Simulation summary

Within DFT (PBEsol), Ti$_{3}$Cu$_{4}$ in No. 139 is found to have a volume per atom of 13.4 A^3/atom. Measurements on it find a volume of 13.86 Å³/atom (diffraction).

Within optB88-vdW, CuInBr4 in C2/m is found to have a volume per atom of 27.8 A^3/atom.

Within HSE06+D3, C$_{5}$H$_{5}$NO$_{3}$S in No. 14 (P = 1.5 GPa) is found to have a calculated electronic band gap of 4.31 eV.

SrZrIrAl in No. 216 was studied in hybrid DFT (HSE06), where its E$_{f}$ equals -0.28 eV per atom.

Within SevenNet-l3i5 (machine-learned potential), Pt$_{3}$In$_{2}$ in No. 194 (shear strain of +3.6% between the [0001] and [11-20] directions) is found to have an energy relative to the unstrained structure of 2.075 meV per atom and a tangential stress of 0.945 GPa.

SrPbTeO$_{6}$ in No. 149 was studied in LDA (VWN), where its calculated electronic band gap equals 1.73 eV.

Within ωB97X, La$_{2}$PdZnO$_{6}$ in No. 148 is found to have a calculated electronic band gap of 8.00 eV.

Within PET-OMat-S (machine-learned potential), TaCo in No. 71 is found to have a K$_{0}$ of 221 GPa.